DFT results

We ran DFT-LDA on MgSe4Sn3 [Pmmm, #47] (under an applied pressure of 4.5 GPa) and found that its calculated E_g is 0.00 eV. We ran EDIP (force field) on 4H-SiC [P63mc] (-1.6% biaxial strain in the (11-20) plane) and found that its mean atomic volume is 10.1 Å3/atom. As measured, unstrained SiC (R3m) has a volume of 10.33 Å³/atom (diffraction). We ran GGA-PBEsol on thorium digermanide [I4_1/amd, #141] (-0.75% equibiaxial strain in (001)) and found that its mean atomic volume is 22.1 Å3/atom. When AlGaPSb [R3m, #160] is calculated with PW91 (remark: doubtful), the DOS within ~0.2 eV of E_F is 0.033 states/eV per atom. We ran HSE on elemental tin [Fd-3m, #227] (under an applied pressure of 8 GPa) and found that its calculated direct gap E_g,dir is 0.901 eV. Experimentally, Sn (α, Fd-3m) at ambient pressure has a band gap of 0.0 eV (300 K). When Bi2FeLaO6 [R3, #146] is calculated with GGA-PBE, the mean atomic volume is 15.5 Å3/atom. We ran revPBE on Ba3WS6 [Fm-3m] (remark: doubtful: it includes the strain energy of another functional's geometry) and found that its heat of formation is -1.18 eV per atom. We ran GGA-PBEsol on GeSiTi [C2/c, #15] (-1.6% equibiaxial strain in (001)) and found that its d_max from Si to its first coordination shell is 2.783 Å and its perpendicular strain ε_⊥ along the (001) normal is 0.503 %. When HfS4Zr [P-3m1, #164] (-4.5% [1-100] uniaxial strain) is calculated with LDA (VWN), the calculated direct gap E_g,dir is 1.074 eV. When a 2D slab of PbSTe (in the SnSTe lattice) is calculated with RPBE (remark: doubtful), the work function Φ is 5.35 eV. We ran GGA-PBE on CCr2HfN2 [P3m1, #156] and found that its DOS within ~0.2 eV of E_F is 0.525 states/eV per atom, its electron spin polarization in an energy window around E_F is 53.04 % and its maximum atom-resolved spin moment is 2.554 μB. When CuInPtSn [F-43m, #216] is calculated with SevenNet-l3i5 (machine-learned potential), the heat of formation is 0.03 eV per atom. We ran GGA-PBEsol on Al4AsSb3 [P-43m, #215] and found that its directionally averaged hole effective mass (harmonic mean) is 0.175 m_0, its Hill-averaged shear modulus G_H is 30.76 GPa, its Young's modulus E in the Hill approximation is 78.30 GPa, its second-order elastic constant C11 is 85.87 GPa and its second-order elastic constant C12 is 43.21 GPa. We ran GGA-PBEsol on MoNaO2 [R-3m, #166] (+1.2% equibiaxial strain in (0001)) and found that its a-axis length is 2.860 Å, its c-axis lattice parameter is 17.61 Å, its ρ is 6.026 g cm⁻³, its mean nearest-neighbor separation is 2.170 Å, its shortest O–X distance (X in the first shell) is 2.129 Å and its d_max from O to its first coordination shell is 2.294 Å. Measurements on unstrained MoNaO2 (α-NaFeO2 type, R-3m) find a = 2.92, c = 17.12 Å. When MgHgS2 [R3m] is calculated with GGA-PBE, the directionally averaged hole effective mass (harmonic mean) is 0.306 m_0, the Hill-averaged shear modulus G_H is 17.32 GPa, the Young's modulus E in the Hill approximation is 46.83 GPa, the second-order elastic constant C11 is 82.87 GPa and the second-order elastic constant C12 is 42.19 GPa. When cubic Laves phase CaRh2 is calculated with GGA-PBE, the a-axis length is 7.563 Å, the ρ is 7.550 g cm⁻³, the mean nearest-neighbor separation is 2.828 Å, the shortest Rh–X distance (X in the first shell) is 2.674 Å and the d_max from Rh to its first coordination shell is 2.674 Å. Experimentally, it has a = 7.533 Å (powder).